DFT results

Fe$_8$Si [I4/mmm, tetragonal], ferromagnetically ordered; DFT-PBEsol; C$_{13}$ 109.8 GPa; C$_{33}$ 360.0 GPa; C$_{44}$ 187.6 GPa; highest spin magnetic moment among all atomic sites 0.903 μB; polycrystalline Poisson's ratio ν (Hill average) 0.191; isotropic aggregate V$_P$ 6.729 km/s
Co$_6$FePd [Cmmm, orthorhombic]; HSE03; calculated band gap 0.00 eV
GaS [R$\bar{3}$m, rhombohedral], +2.4% strain applied along the [11$\bar{2}$0] axis; B3PW91; calculated lowest direct bandgap 2.699 eV; vs lab value: GaS (3-layer polytype, R-3m): band gap = 2.55 eV (film, room-temperature photoluminescence)
Co$_2$BC$_3$ [Fmmm, orthorhombic]; SCAN+rVV10 (remark: doubtful); magnetic moment per atom 0.39 μB per atom
InLi$_2$BS$_4$ [I$\bar{4}$, tetragonal]; optPBE-vdW; calculated band gap 2.86 eV
CuCo [Pm$\bar{3}$m, cubic], pressurized to 10 GPa; SCAN+rVV10 (remark: doubtful: it includes the strain energy of another functional's geometry); ΔH relative to P$\bar{3}$m1 273.9 meV/atom
BaSrLi2S2F2 [P4mm]; DFT-PBEsol; reciprocal of the direction-averaged inverse hole effective mass 0.966 m₀
Nb$_3$Sb$_2$ [R$\bar{3}$m, rhombohedral], pressurized to 1 GPa; PET-OMat-S (machine-learned potential); V/N 21.4 Å³/atom
Ti$_3$Ni$_2$O$_8$ [C2/m, monoclinic]; hybrid DFT (HSE06); highest spin magnetic moment among all atomic sites 1.725 μB
Nb$_2$AuCuAg$_4$Te$_8$ [I$\bar{4}$m2, tetragonal]; DFT-PBEsol; V/N 29.7 Å³/atom
MoTi$_2$Te$_6$ [C2/m, monoclinic]; rVV10 (remark: doubtful); DOS within ~0.2 eV of E$_F$ 0.691 states/eV per atom
Cd$_2$Mg$_2$S$_3$Te [R3m, rhombohedral]; vdW-DF-C09; calculated lowest direct bandgap 0.556 eV
AuCa$_2$O$_2$I [R$\bar{3}$m, rhombohedral], under biaxial strain of -0.75% in the (10$\bar{1}$0) plane; hybrid DFT (HSE06); calculated lowest direct bandgap 3.764 eV; median energy of optical excitations 7.887 eV
GaSCl [Amm2], -0.75% biaxial strain in the (001) plane; HSE06+D3; V/N 27.7 Å³/atom
Bi$_5$InEu$_2$ [I4/mmm, tetragonal]; DFT-PBEsol (remark: not the ground state); V/N 29.1 Å³/atom
AlGa$_3$N$_2$Sb$_2$ [Pm, monoclinic]; PET-OMat-S (machine-learned potential); bulk elastic modulus 45 GPa